| formula | space group | system | expt. | method | remark | volume [Å³ per atom] |
|---|---|---|---|---|---|---|
| NaI | Fm-3m | -1% biaxial strain in the (111) plane | unstrained NaI (Fm-3m): volume 33.90 Å³/atom (diffraction) | DFT (PBE) | - | 34.9 |
| Ta2NbN3 | #174 | -1.5% biaxial strain parallel to (10-10) | - | DFT (PBE) | - | 11.3 |
| SnSSe | #186 | - | - | PBE+D3(BJ) | - | 24.0 |
| ordered Hf0.5Ti0.5Te2 | #7 | - | - | DFT (PBE) | - | 27.6 |
| MnAl | Pm-3m | - | - | DFT (LDA) | - | 12.0 |
| BaSrHf2O6 | #25 | +1% biaxial strain parallel to (100) | - | DFT (PBE) | - | 14.8 |
| BiSbTe4 | #187 | - | - | PET-MAD-S 1.6 (machine-learned potential) | - | 32.8 |
| SnGe3 | P-4m2 | - | - | GFN1-xTB (tight binding) | - | 26.1 |
| HfNb | #166 | - | - | DFT (PBE) | - | 20.4 |
| Sn2ZrTiO6 | #123 | external pressure of 4 GPa | - | PET-OMAD-S (machine-learned potential) | - | 12.7 |
| Be12Hf | I4/mmm | - | - | DFT (PBE) | - | 9.0 |
| VFeNiSi | #119 | external pressure of 8 GPa | - | DFT (PBE) | - | 11.1 |
| HfTiSi2O8 | #71 | - | - | DFT (r2SCAN) | - | 9.6 |
| Hg2Zn2SeTe3 | #6 | +1% biaxial strain parallel to (001) | - | PET-OMAD-S (machine-learned potential) | - | 30.0 |
| CuNbO3 | #167 | uniaxially strained by -2% along [11-20] | unstrained CuNbO3 (C2/m): volume 13.54 Å³/atom (diffraction) | SevenNet-l3i5 (machine-learned potential) | - | 11.4 |
| ordered Zr0.75Ti0.25S2 | #25 | - | - | PBE+U+D3(BJ) | doubtful: it relaxed to a cell whose proportions differ from the given one's by over 8% | 22.4 |